Computed values

compound & space group & case & theory & mean atomic volume [A^3/atom] & experimental value \\
\hline
MnCoAl2 & Fm-3m & no spin & DFT (r2SCAN) & 11.7 & - \\
BaPdSb$_{2}$ & Cmcm, orthorhombic & - & r2SCAN+rVV10 & 28.0 & - \\
SrLa$_{4}$Pt$_{4}$ & Pnma, orthorhombic & - & DFT (r2SCAN) & 26.5 & - \\
Mo$_{3}$N$_{2}$ & R-3m, rhombohedral & - & HSE06+D3 & 10.7 & - \\
Ta63ReN64 & I4/mmm & - & DFT (r2SCAN) & 10.7 & - \\
Ba$_{24}$Mn$_{7}$SbO$_{40}$ & Imm2, orthorhombic & - & r2SCAN+U & 17.6 & - \\
CdAsO$_{2}$Cl & P2$_{1}$/m, monoclinic & - & r2SCAN+rVV10 & 16.6 & - \\
Rh$_{16}$W$_{7}$PO$_{48}$ & Fmmm, orthorhombic & spin polarization neglected & DFT (r2SCAN) & 10.6 & - \\
LuCu2O4 & I41/a & - & DFT (r2SCAN) & 10.5 & - \\
Sr$_{2}$Ti$_{6}$O$_{11}$N$_{2}$ & C2/m, monoclinic & - & DFT (r2SCAN) & 12.3 & - \\
Cu$_{2}$MgSiS$_{4}$ & I-42m, tetragonal & - & hybrid DFT (HSE06) & 18.9 & Cu2MgSiS4 (Pmn21): volume = 18.83 Å³/atom (293 K, diffraction) \\
Pr2Zn2I & P-6m2 & - & DFT (r2SCAN) & 27.8 & - \\
orthorhombic CaHfO3 & Pnma & - & DFT (r2SCAN) & 12.7 & - \\
RhBi$_{2}$ & P2$_{1}$/c, monoclinic & - & r2SCAN+rVV10 & 24.4 & volume = 24.14 Å³/atom (diffraction) \\
MnNi$_{2}$ & P4/mmm, tetragonal & - & DFT (r2SCAN) & 11.4 & - \\
RbYSe2 & P63/mmc & - & DFT (r2SCAN) & 30.7 & - \\
TlSnBr$_{2}$F & Imm2, orthorhombic & - & HSE06+D3 & 27.3 & - \\
ordered Ge$_{0.125}$Si$_{0.875}$ & P-43m, cubic & - & r2SCAN+rVV10 & 20.3 & - \\
MgMnTi(PO4)3 & Cc & - & r2SCAN+U & 12.0 & - \\
Bi$_{4}$CdTe$_{7}$ & P-3m1, trigonal & - & r2SCAN+D4 & 34.1 & - \\
Ir$_{2}$MnSi & I4/mmm, tetragonal & - & DFT (r2SCAN) & 13.4 & - \\
NaMg31Ge16 & I-43m & - & B3LYP & 22.1 & - \\
SmNbRu$_{2}$ & P4/mmm, tetragonal & - & DFT (r2SCAN) & 18.1 & - \\
Gd$_{3}$Sc$_{2}$Al$_{3}$O$_{12}$ & P1, triclinic & - & DFT (r2SCAN) & 10.7 & - \\
quadruple perovskite Cu$_{3}$Mn$_{4}$ThO$_{12}$ & - & - & DFT (r2SCAN) & 9.9 & volume = 9.96 Å³/atom (diffraction) \\
LuCuO$_{2}$ & R-3m, rhombohedral & - & r2SCAN+rVV10 & 14.3 & - \\
Fe$_{5}$Zn$_{3}$ & R-3m, rhombohedral & - & DFT (r2SCAN) & 12.3 & - \\
W$_{3}$Mn$_{3}$B$_{4}$ & Amm2, orthorhombic & - & DFT (r2SCAN) & 10.3 & - \\
NaFeO2 & P41212 & - & r2SCAN+U & 13.9 & NaFeO2 (Pna21): volume = 13.60 Å³/atom (diffraction) \\
Ca$_{2}$BiFeS$_{5}$ & Pnma, orthorhombic & - & r2SCAN+rVV10 & 22.7 & - \\
Mg$_{3}$HgCd$_{8}$Te$_{12}$ & P1, triclinic & - & HSEsol & 33.7 & - \\
TaVW & I4mm, tetragonal & - & DFT (r2SCAN) & 15.7 & - \\